First-principles data

Compound  Space group  System  experiment  Theory  Remark  Result
V3Se  No. 121  -  -  r2SCAN meta-GGA  -  V/N 14 Å^3/atom
TaFeAs  P-62m  -  -  PET-OMat-S (machine-learned potential)  -  lowest q = 0 optical phonon frequency ν_opt (minus sign if imaginary) 58.75 1/cm
LiAgIn2Sn2Se8  No. 44  -  -  AM05  -  theoretical VBM–CBM gap 0.2 eV
Ga6P2BiSb3  No. 156  -  -  vdW-DF-C09  -  theoretical VBM–CBM gap 0.0 eV
ScV2B6  No. 191  P6/mmm site ordering, fraction of unlike pairs = 50%  -  PET-OMat-S (machine-learned potential)  -  V/N 8 Å^3/atom
Cu2InSn  Pmmn  started as Pmmn  -  r2SCAN+SOC  -  density of states within about 0.2 eV of the Fermi energy 0.328 states/eV per atom
infinite-layer SrCuO2  P4/mmm  -1.5% uniaxial strain along [001]  -  HSE06 hybrid DFT  -  V/N 13 Å^3/atom
Mn14FeAl  No. 38  -  -  PBEsol+DMFT  -  largest screened d-shell local moment in the paramagnetic phase 0.721 μB; maximum instantaneous local moment of a d shell 2.145 μB; quasiparticle mass renormalisation 1.677
SrScNi2Ga2  No. 164  -  -  SevenNet-l3i5 (machine-learned potential)  -  V/N 19 Å^3/atom
beta-Li3PO4  -  -2% [100] uniaxial strain  unstrained Li3PO4 (Pnma): optical gap 8.16 eV (single crystal, 293 K, optical absorption edge at K = 100 cm-1)  TPSSh  -  theoretical minimum vertical band gap 7.422 eV
Ga7N5P2  No. 119  -  -  DFT (PBEsol)  -  density of states within about 0.4 eV of the Fermi energy 0.075 states/eV per atom
In3GaAs3Sb  No. 123  -  -  PET-OMAD-S (machine-learned potential)  without LO-TO splitting  highest Γ-point phonon frequency 187 1/cm